GeSi5C2 in Pmm2 (+3.6% uniaxial strain along [100]) was studied in GGA-PBEsol (remark: doubtful: it relaxed to a cell whose proportions differ from the given one's by over 8%), where its calculated energy band gap equals 0.00 eV.
Sn5GeSi3C in Cm (-4.5% biaxial strain in the (001) plane, other dimensions held) was studied in PET-OMat-S (machine-learned potential), where its strain energy per atom equals 48.27 meV per atom and its mean in-plane stress σ_∥ (positive = tensile) equals -7.428 GPa.
MoPt2-type VNi2 (+1% uniaxial strain along [001]) was studied in MEAM (force field) (remark: doubtful: it relaxed to a cell whose proportions differ from the given one's by over 8%), where its wavenumber of the lowest-lying optical phonon at the Brillouin zone centre (negative if imaginary) equals 222.4 cm-1.
BiSbIn2O6 in R3, rhombohedral was studied in BEEF-vdW, where its conduction-band effective mass equals 1.71 m₀.
CdHg2Se2Te in Imm2 (on the lattice of MgHg2Se2Te) was studied in GGA-PBEsol, where its wavenumber of the lowest-lying optical phonon at the Brillouin zone centre (negative if imaginary) equals 20.84 cm-1.
Within r2SCAN+SOC, Ag2HgSiSe3Te in Cm, monoclinic (+0.75% biaxial strain in the (001) plane) is found to have a calculated min. direct gap of 0.245 eV.
TiNb2TaC4 in Pmmm, orthorhombic was studied in GGA-PBEsol, where its calculated energy band gap equals 0.00 eV.
Within rigid-ion Morse (force field), Mg2Zn3O5 in I-4m2, tetragonal is found to have a shear modulus (VRH average) of 34.59 GPa, an E_Hill of 95.79 GPa, an elastic stiffness constant C11 of 207.4 GPa, an elastic stiffness constant C12 of 78.48 GPa, an elastic stiffness constant C13 of 129.6 GPa and an elastic stiffness constant C33 of 156.5 GPa.
Na2MnSnTe4 in P-4, tetragonal was studied in DFT-LDA (remark: doubtful: it includes the strain energy of another functional's geometry), where its formation enthalpy equals -0.28 eV per atom.
Within HSE, CoCu2In in P4/mmm, tetragonal is found to have a calculated energy band gap of 0.00 eV.
CuZn2GaTe4 in I-42m, tetragonal was studied in GGA-PBEsol, where its calculated energy band gap equals 0.70 eV.
Ti2Zn2Sn in Cmmm, orthorhombic (on the lattice of Sc2Zn2Sn) was studied in GGA-PBEsol, where its density of electronic states g(E) within roughly 0.2 eV on either side of the Fermi level equals 0.801 states/eV per atom, its isotropically averaged Drude plasma energy equals 2.610 eV and its direction-averaged ρλ equals 18.16 10⁻¹⁶ Ω m².
Within HSE, orthorhombic InS is found to have a calculated energy band gap of 1.62 eV. When InS (Pnnm) is measured, the band gap is 2.07 eV (β, orthorhombic, indirect).
Within r²SCAN, Ga3Al3B2As8 in R3m is found to have a volume of 20.6 A^3/atom.
Within HSE, Ca2YAgSe4 in P2/m, monoclinic is found to have a calculated energy band gap of 1.70 eV.
h-MgO in P63/mmc (-0.75% biaxial strain in the (11-20) plane) was studied in PBEsol on HSE06 bands + SOC, where its electron mobility averaged over all directions at 300 K equals 288.1 cm²/(V s), its mean electron mobility in the plane of strain at 300 K equals 281.7 cm²/(V s) and its μ_n (300 K, normal to strain plane) equals 301.0 cm²/(V s). In experiments on unstrained MgO (Fm-3m), the electron mobility is 10 cm²/(V s).
Mn3SnGe2 in P6/mmm, hexagonal was studied in GGA-PBEsol (remark: without LO-TO splitting), where its ω_max(Γ) equals 317 cm-1.
Within HSE, La3Y3Zn3AlGa2 in Imm2, orthorhombic is found to have a formation enthalpy of -0.50 eV per atom.
Pb2Cd2S3Te in Pm was studied in HISS, where its transverse wave speed c_T in a polycrystalline solid equals 1.313 km s⁻¹ and its Debye temperature from elastic wave velocities equals 141.8 K.
Within PBEsol+DMFT, V2Te in I4/mmm, tetragonal is found to have a maximum long-time d-shell magnetic moment in the paramagnetic phase of 0.478 μ_B, a largest instantaneous d-shell magnetic moment of 2.023 μ_B and a quasiparticle mass renormalization of 1.492.
SiO2 in P6_322, hexagonal (+1.6% uniaxial strain along [0001]) was studied in GGA-PBEsol (remark: without LO-TO splitting), where its ω_max(Γ) equals 1206 cm-1. Experiment gives unstrained SiO2 (P42/mnm) a highest zone-centre phonon of 966.2 cm⁻¹ (Raman).
InGaAl2P3As in Cm, monoclinic was studied in HSE, where its calculated min. direct gap equals 2.321 eV.
Within PET-OMAD-S (machine-learned potential), CuPd in P-6m2, hexagonal is found to have a volume of 13.1 A^3/atom. When CuPd (Pm-3m) is measured, the volume is 13.34 Å³/atom (diffraction).
Within GGA-PBEsol, wurtzite AlP in P6_3mc, hexagonal (-1.6% biaxial strain in the (0001) plane) is found to have a wavenumber of the lowest-lying optical phonon at the Brillouin zone centre (negative if imaginary) of 96.56 cm-1, a direction-averaged lattice contribution to the thermal conductivity at 300 K of 75.28 W/mK, a phonon thermal conductivity κ_ph in the plane normal to c at 300 K of 75.19 W/mK, a lattice thermal conductivity parallel to c (300 K) of 75.48 W/mK and an average κ_L at 300 K (isotopically pure) of 75.28 W/mK. As measured, unstrained AlP (cubic, F-43m) has a thermal conductivity of 92 W/(m K). As measured, unstrained AlP (zincblende, F-43m) has a thermal conductivity of 0.9 W/(cm K) and a thermal conductivity of 90 W/(m K) (298 K).
Within HSE06+D3(BJ), Ba3SrTe2Br4 in Pm, monoclinic is found to have a B_0 of 20 GPa.
Within r2SCAN+D3(BJ), PbCl4 in I-42m, tetragonal (at 4.5 GPa) (remark: without LO-TO splitting) is found to have an ω_max(Γ) of 357 cm-1.
Ag2SnSe2Te in Cmc2_1, orthorhombic was studied in HSE, where its calculated min. direct gap equals 0.756 eV.
CdPbO3 in R-3, rhombohedral was studied in SevenNet-0 (machine-learned potential), where its B_0 equals 107 GPa.
Pd5SnSi in P4/mmm, tetragonal was studied in HSE, where its calculated energy band gap equals 0.00 eV.
Na2MoO2Te2 in C2/c was studied in HISS, where its conduction-band effective mass equals 2.48 m₀.
Within GGA-PBEsol, Mg2Zn3SSe4 in R3m (+0.8% biaxial strain in the (10-10) plane) is found to have a strain energy per atom of 0.904 meV per atom and a mean in-plane stress σ_∥ (positive = tensile) of 0.780 GPa.
Cd3Hg3Se2Te4 in C222, orthorhombic was studied in SG4, where its B_0 equals 44 GPa.